Computed values

crystal, space group, case, functional, remark, result, experimental value
BiFe2AlO6, "R3, #146", (0001) in-plane biaxial strain of -4.5%, r2SCAN meta-GGA, -, largest atomic spin magnetic moment 3.923 μ_B, -
IrCuF8, Imm2, -1.5% uniaxial strain along [100], DFT (PBEsol), -, "largest atomic spin magnetic moment 1.225 μ_B; strain energy 1.248 meV atom⁻¹; uniaxial stress (+ tensile, − compressive) -1.615 GPa", -
K2CoP2O7, "P-421m, #113", -, PBE+U, -, largest atomic spin magnetic moment 2.730 μ_B, -
Y3VCo8, "R3m, #160", -, DFT (PBE), -, largest atomic spin magnetic moment 1.330 μ_B, -
FeZnSSe, Cm, "+2.4% biaxial strain in the (001) plane, other dimensions held", DFT (PBE), -, largest atomic spin magnetic moment 3.192 μ_B; strain energy 9.888 meV atom⁻¹; ⟨σ_∥⟩ (tension positive) 3.109 GPa, -
Mn4Al3B2, "P4/mmm, #123", -, DFT (PBE), -, largest atomic spin magnetic moment 1.320 μ_B, -
Na6MnO4, P63mc, -, DFT (PBE), -, largest atomic spin magnetic moment 4.106 μ_B, -
InVO3, "R32, #155", -, DFT (PBE), doubtful, largest atomic spin magnetic moment 1.511 μ_B, -
CsMnCl3 (cesium manganese chloride), "R-3m, #166", -, HSE06 hybrid DFT, not the ground state, largest atomic spin magnetic moment 4.567 μ_B, -
Ni2Cu2N, "P4/mmm, #123", "under uniaxial strain of +1.6% in the [110] direction, other dimensions fixed", DFT (PBE), -, largest atomic spin magnetic moment 0.273 μ_B, -
Ti4Mn2Ag3O13, C2/m, -, r2SCAN meta-GGA, -, largest atomic spin magnetic moment 3.360 μ_B, -
CrPCl, -, 2D sheet, WC, -, largest atomic spin magnetic moment 2.343 μ_B, -
Li2MnV3O8, "P63mc, #186", shear strain of +4.5% between the [1-100] and [0001] directions, DFT (PBE), -, largest atomic spin magnetic moment 3.591 μ_B; strain energy 1.319 meV atom⁻¹; τ_shear 0.996 GPa, -
Gd3IrNi, C2/m, -, PBE+U, -, largest atomic spin magnetic moment 7.030 μ_B, -
rhodochrosite (MnCO3), R-3c, -, SCAN, -, largest atomic spin magnetic moment 4.559 μ_B, "ordered moment 5 μB (calcite, for Mn)"
MnPS3 (manganese phosphorus trisulfide), "C2/m, #12", shear strain of +5.4% between the [010] and [100] directions, DFT (PBE), -, largest atomic spin magnetic moment 4.124 μ_B, "unstrained MnPS3 (monoclinic layered, antiferromagnetic, C2/m): ordered moment 4.43 μB (for Mn, neutron powder diffraction)"
Ruddlesden-Popper Sr2MnO4, -, (001) in-plane biaxial strain of +1.6%, HSEsol, -, largest atomic spin magnetic moment 2.954 μ_B, "unstrained Sr2MnO4 (K2NiF4 type, I4/mmm): ordered moment 2.42 μB (for Mn, along c, neutron diffraction)"
VSSe, -, "2D sheet, ε_biax = +1% in plane", DFT (PBE), -, largest atomic spin magnetic moment 0.928 μ_B; strain energy 1.996 meV atom⁻¹; mean normal membrane stress (tension positive) 1.161 N/m, -
EuPdNiAs2, "P4/nmm, #129", with the lattice vectors of EuPdPtAs2, WC, -, largest atomic spin magnetic moment 6.677 μ_B, -
Cu2FeGeS4, "Fmm2, #42", shear strain of +1.5% between the [010] and [001] directions, DFT (PBE), -, largest atomic spin magnetic moment 3.091 μ_B; strain energy 0.555 meV atom⁻¹; τ_shear 0.628 GPa, "Cu2FeGeS4 (I-42m): ordered moment 3.5 μB (for Fe, give or take 0.3, at 4.2 K, by neutron diffraction, on a powder)"
ScBiFe2O6, "R3, #146", P = 3 GPa, DFT (PBEsol), -, largest atomic spin magnetic moment 3.669 μ_B, -
MnTe (manganese telluride), "R-3m, #166", -, DFT-LDA, -, largest atomic spin magnetic moment 4.029 μ_B, "MnTe (NiAs type, P63/mmc): ordered moment 5 μB (for Mn)"
Sr5V2InO10, "I4/mmm, #139", -, PBE+U, -, largest atomic spin magnetic moment 1.470 μ_B, -
Hg2Zn2V2O9, "P-3c1, #165", -, PBE+U, -, largest atomic spin magnetic moment 0.000 μ_B, -